Calculated properties

- In<sub>3</sub>Cu<sub>5</sub>O<sub>4</sub> (space group Pm), at a pressure of 4 GPa: DFT-PBEsol density of states within about 0.4 eV of the Fermi energy 0.190 states/eV per atom
- SnZn3Hf4O12 (space group Im-3), +2.4% uniaxial strain along [110], other dimensions held: DFT-PBEsol computed E<sub>g</sub> (direct) 3.546 eV
- alpha-MgCl<sub>2</sub>: GW (G0W0@PBEsol) computed E<sub>g</sub> (direct) 8.070 eV [measured: band gap = 9.2 eV]
- Ti<sub>4</sub>Rh<sub>5</sub>Ni (space group P4/mmm): DFT-PBEsol density of states within about 0.2 eV of the Fermi energy 0.988 states/eV per atom, degree of spin polarisation around E<sub>F</sub> -7.20 %
- FeB<sub>2</sub> (space group P6/mmm), under uniaxial strain of +2.4% in the [0001] direction: DFT-PBEsol volume per atom 7.1 A^3/atom [measured: unstrained FeB2 (P6/mmm): volume = 8.12 Å³/atom (diffraction)]
- W<sub>3</sub>MoSe<sub>8</sub>, freestanding sheet: DFT-PBEsol computed E<sub>g</sub> (direct) 1.583 eV
- ferroelectric orthorhombic HfO<sub>2</sub>, (001) plane strained biaxially by +1.5%: DFT-PBEsol a-axis length 5.283 angstrom, b-axis lattice constant 5.073 angstrom, unit-cell parameter c 4.975 angstrom, ρ 10.49 g/cc, average nearest-neighbor distance 2.065 angstrom, shortest Hf–neighbor distance in the first coordination shell 2.039 angstrom [measured: unstrained HfO2 (phase not stated): density = 10.01 g/cm³]
- SnO<sub>2</sub> (space group P6<sub>2</sub>22): HSE06@PBE computed E<sub>g</sub> (direct) 3.608 eV [measured: SnO2 (rutile, P42/mnm): band gap = 3.8 eV (powder, UV-vis-NIR diffuse reflectance)]